Calculated properties

delafossite CuInO2 (R-3m); GGA-PBE; average volume per atom 14.4 Å^3/atom; vs experimental value: volume = 13.60 Å³/atom (diffraction)
monoclinic Hf₃S₅Se₃Zr (Pm); PBE+D3(BJ); cell length a 6.315 Å; length of lattice vector b 3.652 Å; lattice constant c 11.76 Å; volumetric mass density 6.268 g/cm^3; average nearest-neighbor distance ⟨dNN⟩ 2.567 Å; conventional-cell β 90.03 °